Computed values

Compound, Space group, System, Theory, Remark, Result, measured
CsGeI2Br, Pmmm, "(001) plane strained biaxially by +1.6%, remaining dimensions unchanged", PBEsol, -, mean NN distance 3.109 Å; shortest center-to-vertex distance in the I coordination polyhedron 3.010 Å; maximum first-shell bond length around iodine 3.010 Å, -
MoSeTe, P-6m2, biaxially strained by +2% in the (0001) plane, rev-vdW-DF2, -, energy difference ΔE with respect to the unstrained lattice 9.524 meV/atom; average in-plane stress (σxx + σyy)/2 (tensile > 0) 3.350 GPa, -
Co3GaN, Pm-3m, on the lattice of Cr3GaN, PBEsol, -, mean NN distance 2.045 Å; mean distance d_avg of the 2 nearest atoms from the Co site 1.889 Å, -
ordered Ge0.5Si0.5O2, P321, -, rigid-ion Morse (force field), -, mean atomic volume 18.2 A^3/atom, -
Sr2RuSnO6 (strontium ruthenium tin oxide), P4/mcc, -, PBE, -, mean atomic volume 13.3 A^3/atom, -
GeSb2Se4, -, "sheet, +1.2% biaxial strain in its plane", rev-vdW-DF2, -, theoretical band gap 0.00 eV, -
ferberite (ferrous tungstate), -, uniaxial strain ∥ [001]: -2%, PBEsol, -, unit-cell parameter a 4.679 Å; b lattice parameter 5.694 Å; unit-cell parameter c 4.831 Å; volumetric mass density 7.837 g cm⁻³; mean NN distance 1.892 Å; shortest center-to-vertex distance in the W coordination polyhedron 1.823 Å, "FeWO4 (P2/c): a = 4.742, b = 5.722, c = 4.971 Å (synchrotron powder XRD, on the paper's own axes); unstrained FeWO4 (ferberite, P2/c): density = 7.51 g/cm³ (298 K)"
WTa3O8, Pmmm, on the lattice of WV3O8, PBE, -, average DOS within approximately ±0.4 eV of the Fermi level 0.466 states/eV per atom, -
scandium orthotantalate, P-4m2, -, PBE, -, mean atomic volume 10.8 A^3/atom, -
Sr-Au compound SrAu5, P6/mmm, uniaxial strain ∥ [0001]: +0.75%, PET-OMat-S (machine-learned potential), -, energy difference ΔE with respect to the unstrained lattice 0.186 meV/atom; stress along the uniaxial loading direction (positive for tension) 0.383 GPa, -
GaAl5P3Sb3, Cm, "+2% uniaxial deformation along [010], cell otherwise fixed", PET-OMat-S (machine-learned potential), -, energy difference ΔE with respect to the unstrained lattice 3.229 meV/atom; stress along the uniaxial loading direction (positive for tension) 2.013 GPa, -
W3ZrS4Se4, P-6m2, biaxially strained by -1.2% in the (0001) plane, GFN1-xTB (tight binding), doubtful: it relaxed to a cell whose proportions differ from the given one's by over 8%, energy difference ΔE with respect to the unstrained lattice 3.748 meV/atom; average in-plane stress (σxx + σyy)/2 (tensile > 0) -2.353 GPa, -
ordered PbS0.5Se0.5, P3m1, fixed Hg2SSe cell, HSE06, -, theoretical band gap 1.03 eV, "unstrained PbS0.5Se0.5 (alloy, Fm-3m): band gap = 0.33 eV (300 K)"
Ti-Ag-Al compound TiAgAl2, P4/mmm, -, EAM (force field), doubtful: it relaxed to a cell whose proportions differ from the given one's by over 8%, frequency of the lowest Γ-point optical mode (negative values denote imaginary frequencies) 117.9 cm-1, -
pseudobrookite magnesium dititanate, -, -, optB88-vdW, doubtful, electron effective mass 1.75 mₑ, -
ordered HgS0.5Se0.5, P3m1, -, Stillinger-Weber (force field), -, mean atomic volume 26.6 A^3/atom, -
NaNbS2 (sodium niobium sulfide), P6_3/mmc, biaxially strained by -3.6% in the (10-10) plane, r2SCAN, without LO-TO splitting, highest-frequency Γ mode without LO–TO splitting 431 cm-1, -
silicon(IV) oxide, Ima2, biaxially strained by -0.8% in the (001) plane, PBEsol, -, volumetric mass density 1.859 g cm⁻³; mean NN distance 1.614 Å; shortest center-to-vertex distance in the Si coordination polyhedron 1.607 Å; maximum first-shell bond length around silicon 1.624 Å, unstrained SiO2 (γ-tridymite (orthorhombic)): density = 2.26 g/cm³ (293 K)
Mn2PCl, R-3m, at 3 GPa, PET-OMat-S (machine-learned potential), -, mean atomic volume 15.1 A^3/atom, -
Mn-Fe-Co-Ni compound MnFe2CoNi2, P2/m, uniaxial strain ∥ [010]: +0.8%, PBE, -, unit-cell parameter a 4.154 Å; b lattice parameter 2.784 Å; unit-cell parameter c 6.223 Å; volumetric mass density 8.102 g cm⁻³; mean NN distance 2.459 Å; shortest center-to-vertex distance in the Co coordination polyhedron 2.485 Å, -
AgSbSeTe, P3m1, -, PBE, -, formation energy -0.10 eV per atom, -
KNiPS4, P4_2/mnm, biaxially strained by +2% in the (001) plane, PBEsol, -, electron effective mass 1.20 mₑ, -
AuScBr4 (gold scandium bromide), C2/m, -, PBE+D3(BJ), -, formation energy -1.24 eV per atom, -
Mg7Ti, P-6m2, +1.5% biaxial strain in the (0001) plane, SCAN, -, total magnetic moment per atom 0.24 μB/atom, -
Hg2ZnS2Se, Cm, -, Stillinger-Weber (force field), without LO-TO splitting, highest-frequency Γ mode without LO–TO splitting 423 cm-1, -
Fe-Pt-Au-Ni compound FePtAuNi, Pmmm, -, EAM (force field), not the ground state, compression modulus 181 GPa, -
ordered BiBr0.5I0.5Cl2, -, "sheet, +0.5% in-plane biaxial strain", RPBE, -, harmonic mean of the directional hole effective masses 2.948 mₑ, -
Pt2Ni6GeSi7, Pm, -3% biaxial strain in the (001) plane, PBE, -, unit-cell parameter a 5.160 Å; b lattice parameter 3.330 Å; unit-cell parameter c 11.98 Å; volumetric mass density 8.164 g cm⁻³; mean NN distance 2.314 Å; shortest center-to-vertex distance in the Ge coordination polyhedron 2.380 Å, -
Hg2GeSe4, Fmm2, -, LDA, -, mean atomic volume 26.6 A^3/atom, Hg2GeSe4 (I-4): volume = 25.93 Å³/atom (diffraction)
Sn2Si6C7Ge, P3m1, +1.6% biaxial strain in the (0001) plane, PET-MAD-S 1.6 (machine-learned potential), -, mean atomic volume 13.1 A^3/atom, -
Ba2H3NS6, P-62m, -, PBE, -, mean atomic volume 22.2 A^3/atom, -
tetragonal germanium(IV) oxide, -, relaxed from the Pnnm structure, PBE, doubtful, total (electronic + ionic) dielectric constant 15.3, "static permittivity = 14.5 (single crystal, in the basal plane, infrared reflectance)"